Rh5CuAl4 in P4/mmm, (110) surface, 8.4 Å film | HSE06 hybrid DFT | mean density of states in a window of roughly ±0.2 eV centred on EF: 0.287 states/eV per atom
L10 PtNi in P4/mmm | DFT (PBEsol) | unit-cell parameter a: 2.684 angstrom | c-axis length: 3.566 angstrom
LaRuNiAs2 in P4/nmm, (100) surface, 8.5 Å film | HSE06 hybrid DFT | E_vac − EF: 4.00 eV
MoNb5Ti2 in I4/mmm, substitutional tungsten impurity at the niobium site (W_Nb) (14-fold site), 1 in 20 | r2SCAN meta-GGA | unit-cell parameter a: 4.607 angstrom | c-axis length: 13.06 angstrom | average bond length at the dopant site (14 nearest neighbors): 2.981 angstrom | volumetric strain based on volume per atom: -0.561 %
AgPt6Zr in P4/mmm, substitutional zinc impurity at the platinum site (Zn_Pt) (next to 4 Ag and 8 Pt), 8.33% Zn | WC | mean density of states in a window of roughly ±0.4 eV centred on EF: 0.645 states/eV per atom
Ta6MoW4Co in Imm2 | HSE12 | calculated E_gap: 0.00 eV
wolframite-type MoMgO4 in P2/c, substitutional indium impurity at the magnesium site (In_Mg), 1 in 4 | DD-r2SCANH | calculated width of the largest electronic gap close to EF: 2.585 eV | calculated electronic gap between occupied and empty levels: 1.534 eV | total magnetization of the cell: 0.999 Bohr magnetons | largest on-site spin moment: 0.757 Bohr magnetons; vs measured: MoMgO4 (C2/m): optical gap 4.97 eV (the energy at which the edge's Urbach tails converge, from 100 to 500 K, by optical absorption, on a single crystal)
CuCo3, (11-20)-oriented film, about 7 Å thick ({110} on the underlying cubic axes), with Pt for the outermost Cu | WC | magnetization M: 1.30 μ_B/atom
NbTa2CN2 in P3m1, substitutional oxygen impurity at the nitrogen site (O_N) (next to 6 Ta), 1 in 8 | r2SCAN meta-GGA | mean density of states in a window of roughly ±0.4 eV centred on EF: 0.340 states/eV per atom
Fr2KYBr6 in Fm-3m, (110) surface, 12.4 Å film | HSE06 hybrid DFT | EA: 2.14 eV
Ni8Co4Fe in C2/m, (001) face, 10.1 Å film | HISS (remark: doubtful: the cells may be in different spin or electronic states, so their differences needn't come from the stated change) | magnetization M: 1.40 μ_B/atom
gamma′-Co3Ta, substitutional tin impurity at the tantalum site (Sn_Ta), 1 in 8 | r2SCAN meta-GGA | ΔE_sub: 1.75 eV
CuHf2Ge in P2_1/m, (010) face, 7.5 Å film | r2SCAN meta-GGA | surface formation energy: 2.06 J/m²
Sn4ZrS2Se8 in P3m1, neutral selenium-on-tin antisite (Se_Sn) (site 1 of 4), 45-atom cell | HISS | calculated width of the largest electronic gap close to EF: 1.194 eV | calculated electronic gap between occupied and empty levels: 1.194 eV
Hg4CdSSe4 in I-4m2, (100) face, 6.4 Å film | HSE06 hybrid DFT | EA: 4.30 eV
Cu2Ag3 in P4/nmm | AM05 | mean density of states in a window of roughly ±0.2 eV centred on EF: 0.276 states/eV per atom
BaSrIr2Rh4In8 in P2/m | DFT (PBEsol) | average volume per atom: 21.5 Å³ per atom
Li2TlCl3 in Immm | r2SCAN+SOC | directionally averaged hole effective mass (harmonic mean): 0.842 mₑ
Mo3V3B4 in C2, substitutional niobium impurity at the vanadium site (Nb_V) (6-fold site), 1 in 9 | MACE-MPA-0 (machine-learned potential) | ΔE_sub: 0.20 eV
CdSr2O3 in Immm | MACE-MPA-0 (machine-learned potential) | GH: 47.60 GPa | isotropic Young's modulus in the Voigt–Reuss–Hill (VRH) scheme: 121.8 GPa | Poisson's ratio from the Hill-averaged bulk and shear moduli: 0.279 | longitudinal sound speed in the polycrystalline material: 5.186 km s⁻¹ | aggregate shear-wave velocity VS: 2.872 km s⁻¹ | θD from the mean sound velocity: 377.3 K
SnAuSb in Pbca | PET-MAD-S 1.6 (machine-learned potential) | E_form: -0.10 eV per atom
ZnNiBa2 in R3m, (11-20) face, 6.5 Å film | r2SCAN+rVV10 | mean density of states in a window of roughly ±0.2 eV centred on EF: 0.892 states/eV per atom
Sn2Ag2Ba3 in C2/m | MACE-MPA-0 (machine-learned potential) | E_form: -0.50 eV per atom
La2MgGe2 in P4/mbm, neutral lanthanum-on-magnesium antisite (La_Mg), 30-atom cell | r2SCAN meta-GGA | mean density of states in a window of roughly ±0.4 eV centred on EF: 0.436 states/eV per atom
wurtsalt ZnZrN2 in P3m1 | r2SCAN+rVV10 | average volume per atom: 12.2 Å³ per atom
Au2Pd9Pt in P4/mmm, substitutional indium impurity at the palladium site (In_Pd) (site 2 of 4), 1 in 18 | DFT (PBEsol) | mean density of states in a window of roughly ±0.4 eV centred on EF: 1.283 states/eV per atom
CoO in P6_3mc | DFT (PBEsol) (remark: not the ground state) | unit-cell parameter a: 2.696 angstrom | c-axis length: 5.857 angstrom | ρ: 6.752 g/cm3 | mean distance to the closest neighbouring atom: 1.856 angstrom | smallest interatomic separation: 1.856 angstrom; vs measured: CoO (CoO(I), NaCl structure, Fm-3m): density 6.4 g/cm³
Al8Fe4Hf in I4/mmm, substitutional lead impurity at the aluminum site (Pb_Al) (12-fold site), 1 in 32 | DFT (PBEsol) | ΔE_sub: 2.65 eV
GaAl2Mn6B6 in C2/m | r2SCAN meta-GGA (remark: doubtful: it includes the strain energy of another functional's geometry) | E_form: -0.29 eV per atom
C14 NbCo2 in P63/mmc | DFT-LDA | mean density of states in a window of roughly ±0.4 eV centred on EF: 1.638 states/eV per atom | spin polarization near EF: -5.94 % | largest on-site spin moment: 0.585 Bohr magnetons
A15 IrNb3, substitutional platinum impurity at the iridium site (Pt_Ir), 12.5% Pt | HSE06 hybrid DFT | mean density of states in a window of roughly ±0.4 eV centred on EF: 0.544 states/eV per atom
La2IrAg in R-3m, (11-20) surface, 8.4 Å film | r2SCAN meta-GGA | surface formation energy: 0.93 J/m²